SrGa2B2O7 (R32)
functional: r2SCAN meta-GGA
volume per atom: 14.6 Å³/atom
experimental value: SrGa2B2O7 (Cmcm): volume 11.67 Å³/atom (diffraction)

MgMoN₂ (P6₃/mmc), -1% uniaxial strain along [0001]
functional: r2SCAN meta-GGA
volume per atom: 9.6 Å³/atom
experimental value: unstrained MgMoN2 (P63/mmc): volume 9.68 Å³/atom (298 K, diffraction)

Ir₁₀NiAg (I4/mmm)
functional: PET-OMat-S (machine-learned potential)
volume per atom: 14.5 Å³/atom

Li₂Bi₂O₂SSe (P4mm)
functional: rVV10
volume per atom: 17.7 Å³/atom

ZrPtSSe3 (Pm)
functional: GFN1-xTB (tight binding)
remark: doubtful: it relaxed to a cell whose proportions differ from the given one's by over 8%
volume per atom: 21.2 Å³/atom

CdGaSbSe (R3m), -2% biaxial strain in the (0001) plane
functional: HSE06 hybrid DFT
volume per atom: 28.1 Å³/atom

platinum ditelluride (I4/mmm)
functional: rev-vdW-DF2
volume per atom: 27.1 Å³/atom
experimental value: PtTe2 (P-3m1): volume 24.43 Å³/atom (diffraction)

CsCuS (P63/mmc)
functional: DFT (PBEsol)
volume per atom: 24.1 Å³/atom

SrCaO₂ (P4/mmm), 1 + 1 superlattice
functional: rigid-ion Morse (force field)
volume per atom: 15.3 Å³/atom

h-BN (P63/mmc), +1.2% biaxial strain in the (0001) plane
functional: DFT-LDA
volume per atom: 8.7 Å³/atom
experimental value: unstrained BN (P63/mmc): volume 9.04 Å³/atom (diffraction)

SrRhZn (P4/nmm)
functional: r2SCAN+rVV10
volume per atom: 21.8 Å³/atom

Ga5PN3Sb (R3m)
functional: DFT (PBEsol)
volume per atom: 15.8 Å³/atom

LaPt2Au (P4/mmm)
functional: r2SCAN meta-GGA
volume per atom: 19.5 Å³/atom

Ti3Nb2Zn (Cmmm)
functional: MACE-MPA-0 (machine-learned potential)
remark: doubtful: it relaxed to a cell whose proportions differ from the given one's by over 8%
volume per atom: 16.8 Å³/atom

CaPdH₄ (Immm)
functional: AM05
volume per atom: 10.4 Å³/atom

La₄O (Pm3̄m), -1.6% biaxial strain in the (110) plane
functional: r2SCAN meta-GGA
volume per atom: 27.5 Å³/atom

Rh₄Bi₄Se₃S (R3)
functional: HSE06 hybrid DFT
volume per atom: 20.4 Å³/atom

NbNi₂Zn₃ (P4/mmm)
functional: PET-OMat-S (machine-learned potential)
volume per atom: 13.4 Å³/atom

AlSbO₂ (C2/m)
functional: DFT (PBEsol)
volume per atom: 12.8 Å³/atom

WSi5C6 (C222)
functional: r2SCAN meta-GGA
volume per atom: 10.9 Å³/atom

InSnTe (R3̄m)
functional: vdW-DF2
volume per atom: 41.4 Å³/atom

HfZrCo₂Zn (Imm2), +0.75% uniaxial strain along [010]
functional: HSE12s
volume per atom: 15.4 Å³/atom

Ga₂Al₂TeSe₅ (P1)
functional: HSE06 hybrid DFT
volume per atom: 27.0 Å³/atom

SrCaGa₂ (Amm2)
functional: WC
volume per atom: 27.3 Å³/atom